First-principles data

the Nb-Ga compound Nb3Ga2 in P4/mbm was studied in r2SCAN (remark: metallic, and in good metals electrons carry most of the heat), where its electronic thermal conductivity κe at 300 K estimated using the Wiedemann-Franz law equals 39 W m-1 K-1, its bulk modulus divided by modulus of rigidity equals 1.68, its longitudinal speed of sound equals 6.22 km/s, its shear-wave speed cs equals 3.59 km/s, its mean sound velocity vm equals 3.98 km/s, its θD equals 463 K and its minimum phonon thermal conductivity equals 1.1 W m-1 K-1.
Within r2SCAN, the Ni-Cu-In compound Ni2CuIn in I4/mmm (remark: metallic, and in good metals electrons carry most of the heat) is found to have an electronic thermal conductivity κe at 300 K estimated using the Wiedemann-Franz law of 160 W m-1 K-1, a bulk modulus divided by modulus of rigidity of 2.75, a longitudinal speed of sound of 5.03 km/s, a shear-wave speed cs of 2.49 km/s, a mean sound velocity vm of 2.79 km/s, a θD of 354 K and a minimum phonon thermal conductivity of 1.0 W m-1 K-1.
the Ba-Ca-Au compound BaCaAu2 in P4/mmm was studied in r2SCAN (remark: metallic, and in good metals electrons carry most of the heat), where its electronic thermal conductivity κe at 300 K estimated using the Wiedemann-Franz law equals 32 W m-1 K-1, its bulk modulus divided by modulus of rigidity equals 2.46, its longitudinal speed of sound equals 2.81 km/s, its shear-wave speed cs equals 1.44 km/s, its mean sound velocity vm equals 1.62 km/s, its θD equals 160 K and its minimum phonon thermal conductivity equals 0.35 W m-1 K-1.
the Sc-Pd-Au compound ScPd2Au in P4/mmm was studied in r2SCAN (remark: metallic, and in good metals electrons carry most of the heat), where its electronic thermal conductivity κe at 300 K estimated using the Wiedemann-Franz law equals 50 W m-1 K-1, its bulk modulus divided by modulus of rigidity equals 2.46, its longitudinal speed of sound equals 4.59 km/s, its shear-wave speed cs equals 2.36 km/s, its mean sound velocity vm equals 2.64 km/s, its θD equals 311 K and its minimum phonon thermal conductivity equals 0.81 W m-1 K-1.
When TiB (Pnma) is measured, the Debye temperature is 662 K (calorimetric, traces of TiB2, low-temperature specific heat). Bf-TiB was studied in r2SCAN (remark: metallic, and in good metals electrons carry most of the heat), where its electronic thermal conductivity κe at 300 K estimated using the Wiedemann-Franz law equals 49 W m-1 K-1, its bulk modulus divided by modulus of rigidity equals 1.06, its longitudinal speed of sound equals 10.3 km/s, its shear-wave speed cs equals 6.63 km/s, its mean sound velocity vm equals 7.28 km/s, its θD equals 987 K and its minimum phonon thermal conductivity equals 2.7 W m-1 K-1.
niobium aluminum phosphide (Nb5AlP2) in I4/mcm was studied in r2SCAN (remark: metallic, and in good metals electrons carry most of the heat), where its electronic thermal conductivity κe at 300 K estimated using the Wiedemann-Franz law equals 22 W m-1 K-1, its bulk modulus divided by modulus of rigidity equals 1.65, its longitudinal speed of sound equals 6.95 km/s, its shear-wave speed cs equals 4.02 km/s, its mean sound velocity vm equals 4.47 km/s, its θD equals 527 K and its minimum phonon thermal conductivity equals 1.3 W m-1 K-1.
orthorhombic NiGe in Pnma was studied in r2SCAN (remark: metallic, and in good metals electrons carry most of the heat), where its electronic thermal conductivity κe at 300 K estimated using the Wiedemann-Franz law equals 67 W m-1 K-1, its bulk modulus divided by modulus of rigidity equals 2.10, its longitudinal speed of sound equals 5.46 km/s, its shear-wave speed cs equals 2.95 km/s, its mean sound velocity vm equals 3.29 km/s, its θD equals 413 K and its minimum phonon thermal conductivity equals 1.1 W m-1 K-1.
Within r2SCAN, HfIr2Zn in Fm-3m (remark: metallic, and in good metals electrons carry most of the heat) is found to have an electronic thermal conductivity κe at 300 K estimated using the Wiedemann-Franz law of 85 W m-1 K-1, a bulk modulus divided by modulus of rigidity of 2.34, a longitudinal speed of sound of 4.63 km/s, a shear-wave speed cs of 2.42 km/s, a mean sound velocity vm of 2.70 km/s, a θD of 324 K and a minimum phonon thermal conductivity of 0.85 W m-1 K-1.
strontium magnesium copper germanide (SrMgCu2Ge2) in P-3m1 was studied in r2SCAN (remark: metallic, and in good metals electrons carry most of the heat), where its electronic thermal conductivity κe at 300 K estimated using the Wiedemann-Franz law equals 37 W m-1 K-1, its bulk modulus divided by modulus of rigidity equals 1.59, its longitudinal speed of sound equals 4.83 km/s, its shear-wave speed cs equals 2.83 km/s, its mean sound velocity vm equals 3.13 km/s, its θD equals 350 K and its minimum phonon thermal conductivity equals 0.82 W m-1 K-1.
Within r2SCAN, Zr6ON in R-3 (remark: metallic, and in good metals electrons carry most of the heat) is found to have an electronic thermal conductivity κe at 300 K estimated using the Wiedemann-Franz law of 12 W m-1 K-1, a bulk modulus divided by modulus of rigidity of 2.08, a longitudinal speed of sound of 5.87 km/s, a shear-wave speed cs of 3.18 km/s, a mean sound velocity vm of 3.55 km/s, a θD of 402 K and a minimum phonon thermal conductivity of 0.99 W m-1 K-1.
Within r2SCAN, the Ta-W-Ru compound Ta4WRu in P4/mmm (remark: metallic, and in good metals electrons carry most of the heat) is found to have an electronic thermal conductivity κe at 300 K estimated using the Wiedemann-Franz law of 65 W m-1 K-1, a bulk modulus divided by modulus of rigidity of 2.65, a longitudinal speed of sound of 4.71 km/s, a shear-wave speed cs of 2.36 km/s, a mean sound velocity vm of 2.64 km/s, a θD of 307 K and a minimum phonon thermal conductivity of 0.80 W m-1 K-1.
In the lab, LaNi2P2 (I4/mmm) shows a Debye temperature of 426 K (ThCr2Si2-type body-centred tetragonal, ceramic, calorimetric, low-temperature heat capacity). LaNi2P2 in I4/mmm was studied in r2SCAN (remark: metallic, and in good metals electrons carry most of the heat), where its electronic thermal conductivity κe at 300 K estimated using the Wiedemann-Franz law equals 18 W m-1 K-1, its bulk modulus divided by modulus of rigidity equals 2.04, its longitudinal speed of sound equals 5.05 km/s, its shear-wave speed cs equals 2.75 km/s, its mean sound velocity vm equals 3.07 km/s, its θD equals 362 K and its minimum phonon thermal conductivity equals 0.92 W m-1 K-1.